Computed values

PBEsol run on BaAg2SiS3Se (space group Cmm2) finished: volume = 22.9 Å³ per atom
HSEsol run on CrMnAl2 (space group P4/mmm) (remark: doubtful) finished: volume = 14.8 Å³ per atom
EAM (force field) run on Pd5Ag4 (space group I4/mmm) finished: lowest optical phonon at the zone centre (negative if imaginary) = 89.94 cm⁻¹
MACE-MPA-0 (machine-learned potential) run on InAl3BAs5 (space group R3m) finished: volume = 22.8 Å³ per atom
HSE06 run on Ti2RhNi8 (space group C2/m) (remark: doubtful: it includes the strain energy of another functional's geometry) finished: formation energy = -0.23 eV per atom
MGGAC run on SrCuSF (space group P4/nmm) finished: calculated band gap = 2.32 eV [measured: band gap = 3.1 eV]
r2SCAN+rVV10 run on WRe2S2Se2Te2 (space group P3m1) finished: volume = 21.2 Å³ per atom
HSEsol run on iron telluride (space group P63/mmc) finished: net magnetic moment = 1.54 μB per atom
optB88-vdW run on ordered Ta0.5Nb0.5C (space group P2/m), ordered, space group P4/mmm (remark: doubtful: it includes the strain energy of another functional's geometry) finished: energy relative to the P2/m order = 5.337 meV/atom
HSE06 run on TeSe (space group P63mc) (remark: doubtful: it includes the strain energy of another functional's geometry) finished: energy relative to the P1 structure = 325.6 meV/atom
HSE06+BSE run on Ca2USb2O10 (space group C2/m) (remark: doubtful) finished: binding energy of the lowest direct exciton = 2.280 eV, energy of the lowest bright exciton = 3.616 eV
r2SCAN run on KNaCu2S2 (space group Pmma), Cm order with 57% unlike pairs finished: hole mass (harmonic mean over directions) = 0.301 m_e, energy relative to the Imm2 order = 0.623 meV/atom
DD-r2SCANH run on CsInZnF6 (space group P312) finished: calculated band gap = 10.35 eV
LDA run on Ga2STe2 (space group C2/m) finished: hole mass (harmonic mean over directions) = 0.389 m_e
evGW0@r2SCAN run on R-niobium pentoxide finished: calculated band gap = 3.83 eV [measured: Nb2O5 (amorphous): band gap = 3.4 eV]
PBEsol run on Sc3CrN4 (space group P2/c) finished: formation energy = -1.71 eV per atom